Benchmark for CuFe2F8·2H2O (C2/c)

Volume
- expt.: 10.84 Å³/atom (diffraction)
- calculated, r2SCAN+U: 10.82 Å³/atom